PBEsol+DMFT run on TiNiGe (Pnma) finished: largest lasting moment of a d shell in the paramagnet = 0.094 μB, largest instantaneous moment of a d shell = 1.626 μB, mass enhancement of the quasiparticles = 1.223
PET-OMat-S (machine-learned potential) run on InNi₂Si₂ (I4/mmm) finished: lowest optical phonon at the zone centre (negative if imaginary) = 67.76 cm⁻¹
HSE run on B₂F₁₀Li₃Na (C2/m) finished: calculated band gap = 9.75 eV
revPBE0 run on Ge₃Ni₂O₈ (C2/m) finished: volume = 10.4 Å³/atom
SCAN+rVV10 run on AsIn₅N₂Sb₂ (Cm) finished: density of states within about 0.2 eV of the Fermi level = 0.109 states/eV per atom
PET-OMAD-S (machine-learned potential) run on CSiTi₂ MAX phase finished: formation energy = -0.90 eV/atom
B3LYP run on MgSn2O5 (Cmcm) finished: calculated band gap = 3.90 eV
HISS run on Ba3Mg3Sb2AsH3 (R3) finished: lowest optical phonon at the zone centre (negative if imaginary) = 67.92 cm⁻¹
DFT-LDA run on ISbTe (P3m1) finished: formation energy = -0.42 eV/atom [observed: ISbTe (C2/m): formation enthalpy = -55.9 kJ/mol, or -0.193 eV per atom (at 298 K, by electromotive force measurements)]
AM05 run on anti-CdCl2-type diyttrium carbide finished: density of states within about 0.2 eV of the Fermi level = 0.943 states/eV per atom, mean Fermi velocity = 2.159 10⁵ m/s
MACE-MPA-0 (machine-learned potential) run on Mo₄TiZr (F-43m) finished: formation energy = -0.06 eV/atom
vdW-DF2 run on HfZn (Pm-3m) finished: calculated band gap = 0.00 eV
r²SCAN run on Al₃CuNiPt (P4mm) finished: volume = 13.0 Å³/atom
r²SCAN run on F₂IK (P6₃/mmc), +3% (10-10) biaxial strain finished: lowest optical phonon at the zone centre (negative if imaginary) = -30.94 cm⁻¹
PET-OMAD-S (machine-learned potential) run on Ba₂SrZn (P4mm) finished: volume = 42.5 Å³/atom
HSE run on Ba₂O₉V₃ (P2₁), +0.5% (001) biaxial strain finished: volume = 15.2 Å³/atom [observed: unstrained Ba2O9V3 (P21): volume = 14.70 Å³/atom (diffraction)]
GGA-PBEsol run on AgNi₄Sn (F-43m), fixed AgCu₄Sn cell finished: lowest optical phonon at the zone centre (negative if imaginary) = 70.96 cm⁻¹
GGA-PBEsol run on AlCuNiZn (P4mm) finished: formation energy = -0.33 eV/atom
SCAN0 run on Bi₃CsMg₄ (P4/mmm) finished: calculated smallest direct gap = 1.803 eV
HSE run on CCa₂CuIr (P4/mmm) finished: bulk modulus = 79 GPa
HSE run on PdNiGeSi (Pmn21) finished: calculated band gap = 0.00 eV
GGA-PBEsol run on Cu₃Hf₃InMg₃Zn₂ (Imm2) finished: density = 8.605 g/cm³, mean distance to the nearest neighbour = 2.752 Å, lattice constant a = 4.545 Å, lattice constant b = 13.65 Å, lattice constant c = 6.500 Å, mean distance from Zn to its 8 nearest neighbours = 2.762 Å
GGA-PBEsol run on AgEuFSe (P4/nmm), +3% axial strain in the [110] direction finished: lattice constant a = 4.114 Å, lattice constant c = 8.965 Å, density = 7.834 g/cm³, mean distance to the nearest neighbour = 2.621 Å, shortest distance from Se to its first shell of neighbours = 2.754 Å, longest distance from Se to its first shell of neighbours = 2.754 Å [observed: unstrained AgEuFSe (P4/nmm): a = 4.154, c = 9.218 Å (293 K, diffraction)]
GGA-PBEsol run on GeSn (P-3m1), under 2 GPa pressure finished: lowest optical phonon at the zone centre (negative if imaginary) = 27.45 cm⁻¹
r²SCAN run on TiRuIrGa (F-43m) (remark: without LO-TO splitting) finished: highest zone-center phonon = 257 cm-1
PET-OMat-S (machine-learned potential) run on GaInLi₂Te₄ (I-4) finished: bulk modulus = 25 GPa
r2SCAN+D3(BJ) run on HgO (P3221) (remark: without LO-TO splitting) finished: highest zone-center phonon = 592 cm-1
PET-OMat-S (machine-learned potential) run on Al₄Mn (Im-3m) finished: volume = 17.7 Å³/atom
r²SCAN run on AlNbO4 (P2/c), -1% biaxial strain in the (100) plane finished: static dielectric constant = 21.0 [observed: unstrained AlNbO4 (C2/m): static permittivity = 12 (ceramic, at microwave frequency)]
PET-OMat-S (machine-learned potential) run on CoCrMn₂Ta₂ (C2/m) finished: volume = 13.1 Å³/atom
HSE run on Al₄AsNP₂ (P-4m2), fixed Ga₄NP₂As cell finished: calculated smallest direct gap = 1.597 eV
r²SCAN run on Ag₂Al₃PdZr₃ (P-62m), fixed Zr₃Rh₂PdAl₃ cell finished: density of states within about 0.2 eV of the Fermi level = 0.432 states/eV per atom